DFT results

Within PET-OMat-S (machine-learned potential), C14 SrMg2 is found to have a cell volume per atom of 31.1 Å³ per atom. Measurements on SrMg2 (P63/mmc) find a volume of 31.40 Å³/atom (diffraction).
Within PBE, rocksalt ScN (uniaxial [110] strain of -1.6%) is found to have a cell volume per atom of 11.4 Å³ per atom. Experiment gives unstrained ScN (Fm-3m) a volume of 11.46 Å³/atom (diffraction).
ScAl3O6 (P-3m1) was studied in MACE-MPA-0 (machine-learned potential), where its cell volume per atom equals 10.0 Å³ per atom.
Within PET-OMat-S+D3(BJ) (machine-learned potential), RbCaBr2I (Pmma) (uniaxial [001] strain of +1.2%) is found to have a cell volume per atom of 39.2 Å³ per atom.
Within rigid-ion Morse (force field), Ba3ZrTi2O9 (Amm2) ((100)-plane biaxial strain: +1%) (remark: doubtful) is found to have a cell volume per atom of 13.7 Å³ per atom.
NbAs (I4_1md) was studied in PET-OMAD-S (machine-learned potential), where its cell volume per atom equals 17.2 Å³ per atom. In the lab, it shows a volume of 17.39 Å³/atom (diffraction).
LaYO3 (P3m1) ((10-10)-plane biaxial strain: +2.25%) was studied in PBE, where its cell volume per atom equals 15.5 Å³ per atom.
Within PBEsol, BaPd2Bi2 (P4/mmm) is found to have a cell volume per atom of 26.6 Å³ per atom.
Within MACE-MPA-0 (machine-learned potential), Ge3As4 (P31c) is found to have a cell volume per atom of 25.3 Å³ per atom.
CdPbSe2 (P4mm) (under an applied pressure of 1 GPa) was studied in rVV10, where its cell volume per atom equals 28.0 Å³ per atom.
ordered Si0.5Ge0.5 (Cm) (uniaxial [010] strain of -2.4%) was studied in Tersoff (force field), where its cell volume per atom equals 21.0 Å³ per atom.
Within PET-OMat-S (machine-learned potential), Cs4GaVAs4 (I222) ((010)-plane biaxial strain: -2.4%) is found to have a cell volume per atom of 36.6 Å³ per atom.